{"formula": "Fr2Zn2Te3", "sg": "P-1, #2", "case": "Sb_Te (3-fold site), on 1 of 15 sublattice sites", "xc": "r2SCAN", "cell length a [Å]": 4.451, "lattice constant b [Å]": 7.843, "lattice constant c [Å]": 8.704, "⟨d⟩ from the doped site to its 3 NNs [Å]": 2.637, "relative change in mean atomic volume [%]": -0.447}
{"formula": "T′-La4Ni3O8", "case": "Ag_Ni (site 1 of 2), on 1 of 6 sublattice sites", "xc": "r2SCAN", "cell length a [Å]": 4.012, "lattice constant c [Å]": 25.98, "⟨d⟩ from the doped site to its 4 NNs [Å]": 2.171, "relative change in mean atomic volume [%]": 2.203}
{"formula": "TaNi14Ga", "sg": "P4/mmm", "xc": "r2SCAN", "cell length a [Å]": 5.008, "lattice constant c [Å]": 7.050}
{"formula": "Ta2Pt", "sg": "I4/mcm, #140", "xc": "r2SCAN", "cell length a [Å]": 6.390, "lattice constant c [Å]": 5.161, "density [g/cm^3]": 17.55, "nearest-neighbor distance averaged over all atoms [Å]": 2.688, "average bond length from Pt to its 10 closest atoms [Å]": 2.709}
{"formula": "BiTeO4", "sg": "P1, #1", "case": "Pb_Bi (site 3 of 3), on 1 of 8 sublattice sites", "xc": "r2SCAN", "cell length a [Å]": 5.607, "lattice constant b [Å]": 6.941, "lattice constant c [Å]": 10.06, "⟨d⟩ from the doped site to its 5 NNs [Å]": 2.331, "relative change in mean atomic volume [%]": 0.223}
{"formula": "CrSbSe3", "sg": "Pnma, #62", "xc": "r2SCAN", "cell length a [Å]": 9.370, "lattice constant b [Å]": 3.817, "lattice constant c [Å]": 13.56}
{"formula": "Co2PdSi2", "sg": "P4/mbm, #127", "xc": "r2SCAN", "cell length a [Å]": 6.625, "lattice constant c [Å]": 2.625}
{"formula": "Cs2ZnSi", "sg": "Cmcm, #63", "case": "Cd_Zn, on 1 of 8 sublattice sites", "xc": "r2SCAN", "cell length a [Å]": 11.63, "lattice constant b [Å]": 7.935, "lattice constant c [Å]": 6.672, "⟨d⟩ from the doped site to its 2 NNs [Å]": 2.516, "relative change in mean atomic volume [%]": 0.998}
{"formula": "Sc5In3N8", "sg": "P4mm", "case": "S substituting for N (site 8 of 8), 12.5% S", "xc": "r2SCAN", "cell length a [Å]": 3.245, "lattice constant c [Å]": 20.15, "⟨d⟩ from the doped site to its 6 NNs [Å]": 2.724, "relative change in mean atomic volume [%]": 11.77}
{"formula": "KOsOCl4", "case": "2D sheet", "xc": "r2SCAN", "cell length a [Å]": 3.691, "lattice constant b [Å]": 7.281, "geometric thickness (center to center of the outermost atoms) [Å]": 3.321}
{"formula": "Al4Zr2C5", "sg": "C2/m, #12", "case": "In_Al (site 1 of 2), on 1 of 12 sublattice sites", "xc": "r2SCAN", "cell length a [Å]": 5.830, "lattice constant b [Å]": 3.366, "lattice constant c [Å]": 13.90, "⟨d⟩ from the doped site to its 4 NNs [Å]": 2.195, "relative change in mean atomic volume [%]": 2.228}
{"formula": "HfRuPtSi2", "sg": "I-4m2, #119", "case": "Co_Pt, on 1 of 5 sublattice sites", "xc": "r2SCAN", "cell length a [Å]": 3.935, "lattice constant c [Å]": 9.787, "⟨d⟩ from the doped site to its 4 NNs [Å]": 2.247, "relative change in mean atomic volume [%]": -1.497}
{"formula": "TiSn3S8", "sg": "C2/m, #12", "case": "Bi_Sn (site 1 of 2), on 1 of 6 sublattice sites", "xc": "r2SCAN+rVV10", "cell length a [Å]": 24.42, "lattice constant b [Å]": 3.625, "lattice constant c [Å]": 6.340, "⟨d⟩ from the doped site to its 6 NNs [Å]": 2.668, "relative change in mean atomic volume [%]": 1.380}
{"formula": "Ga4As3Sb", "sg": "Cm", "case": "Bi substituting for Sb (site 2 of 2), 1 in 6", "xc": "r2SCAN", "cell length a [Å]": 7.097, "lattice constant b [Å]": 4.097, "lattice constant c [Å]": 26.93, "⟨d⟩ from the doped site to its 4 NNs [Å]": 2.654, "relative change in mean atomic volume [%]": 0.446}
{"formula": "CsK2Cl3", "sg": "Immm, #71", "xc": "HSE06", "cell length a [Å]": 4.622, "lattice constant b [Å]": 6.675, "lattice constant c [Å]": 14.01, "density [g/cm^3]": 2.439, "nearest-neighbor distance averaged over all atoms [Å]": 3.192, "minimum nearest-neighbour distance [Å]": 3.133}
{"formula": "Hf2TlC MAX phase", "case": "S_C, doped with 25% sulfur", "xc": "r2SCAN", "cell length a [Å]": 3.339, "lattice constant c [Å]": 15.11, "⟨d⟩ from the doped site to its 6 NNs [Å]": 2.541, "relative change in mean atomic volume [%]": 3.161}
{"formula": "Ca3Ga2O6", "sg": "I4/mmm, #139", "xc": "r2SCAN", "cell length a [Å]": 3.766, "lattice constant c [Å]": 18.96}
{"formula": "Nb4AlC3 MAX phase", "case": "Sn_Al, doped with 12.5% tin", "xc": "r2SCAN", "cell length a [Å]": 3.147, "lattice constant c [Å]": 24.34, "⟨d⟩ from the doped site to its 12 NNs [Å]": 3.045, "relative change in mean atomic volume [%]": 0.551}
{"formula": "MAX-phase Mo2GaC", "case": "Se_C, on 1 of 8 sublattice sites", "xc": "r2SCAN", "cell length a [Å]": 3.097, "lattice constant c [Å]": 13.24, "⟨d⟩ from the doped site to its 6 NNs [Å]": 2.500, "relative change in mean atomic volume [%]": 3.817}
{"formula": "Hf2TiInC", "sg": "P2/m, #10", "case": "Cd_In, on 1 of 6 sublattice sites", "xc": "r2SCAN", "cell length a [Å]": 4.249, "lattice constant b [Å]": 4.488, "lattice constant c [Å]": 4.509, "⟨d⟩ from the doped site to its 12 NNs [Å]": 3.123, "relative change in mean atomic volume [%]": -0.117}
{"formula": "BeCu2SnTe4", "sg": "I-4, #82", "xc": "r2SCAN", "cell length a [Å]": 6.027, "lattice constant c [Å]": 11.92}
{"formula": "IrPt4Ni7", "sg": "P-3m1, #164", "xc": "PBEsol", "cell length a [Å]": 2.647, "lattice constant c [Å]": 24.80}
{"formula": "MgCu2SnTe4", "sg": "P-42m, #111", "case": "Sb_Te, on 1 of 16 sublattice sites", "xc": "r2SCAN", "cell length a [Å]": 6.213, "lattice constant c [Å]": 6.200, "⟨d⟩ from the doped site to its 4 NNs [Å]": 2.659, "relative change in mean atomic volume [%]": -0.191}
{"formula": "Ga5AlAs3Sb3", "sg": "P3m1, #156", "xc": "r2SCAN", "cell length a [Å]": 4.168, "lattice constant c [Å]": 20.67}
{"formula": "ZrTi2Te6", "sg": "P-31m, #162", "xc": "r2SCAN+rVV10", "cell length a [Å]": 6.702, "lattice constant c [Å]": 6.630, "density [g/cm^3]": 6.133, "nearest-neighbor distance averaged over all atoms [Å]": 2.798, "average bond length from Ti to its 6 closest atoms [Å]": 2.788}
{"formula": "Y3Zr3TaN8", "sg": "R-3m", "case": "Hf substituting for Zr, 1 in 12", "xc": "r2SCAN", "cell length a [Å]": 6.513, "lattice constant c [Å]": 16.54, "⟨d⟩ from the doped site to its 6 NNs [Å]": 2.249, "relative change in mean atomic volume [%]": -0.143}
{"formula": "Lu3Au3Sb4", "sg": "I-43d, #220", "case": "Sc_Lu, on 1 of 12 sublattice sites", "xc": "r2SCAN", "cell length a [Å]": 9.780, "⟨d⟩ from the doped site to its 12 NNs [Å]": 3.236, "relative change in mean atomic volume [%]": -0.370}
{"formula": "Mg3Cd3S2Se4", "sg": "P3m1, #156", "case": "Br_S (next to 4 Mg), on 1 of 8 sublattice sites", "xc": "r2SCAN", "cell length a [Å]": 4.257, "lattice constant c [Å]": 20.53, "⟨d⟩ from the doped site to its 4 NNs [Å]": 2.798, "relative change in mean atomic volume [%]": 1.814}
{"formula": "HfPtAl", "sg": "P-62c, #190", "xc": "r2SCAN", "cell length a [Å]": 7.100, "lattice constant c [Å]": 7.162, "measured": "a = 7.092, c = 7.115 Å (polycrystal, X-ray powder diffraction)"}
{"formula": "InGa4BP6", "sg": "Cm, #8", "xc": "HSE06", "cell length a [Å]": 19.84, "lattice constant b [Å]": 3.799, "lattice constant c [Å]": 6.619, "density [g/cm^3]": 4.166, "nearest-neighbor distance averaged over all atoms [Å]": 2.244, "β angle of the conventional unit cell [deg]": 109.4}
{"formula": "ordered Ge0.25Si0.75", "sg": "P-4m2, #115", "case": "Co_Si (site 3 of 4), on 1 of 24 sublattice sites", "xc": "r2SCAN", "cell length a [Å]": 3.888, "lattice constant c [Å]": 10.87, "⟨d⟩ from the doped site to its 4 NNs [Å]": 2.259, "relative change in mean atomic volume [%]": -0.964}
{"formula": "ordered Ge1.5Si1.5N4", "sg": "P3, #143", "case": "Al_Ge (site 1 of 2), on 1 of 6 sublattice sites", "xc": "r2SCAN", "cell length a [Å]": 7.988, "lattice constant c [Å]": 5.790, "⟨d⟩ from the doped site to its 4 NNs [Å]": 1.847, "relative change in mean atomic volume [%]": 0.246}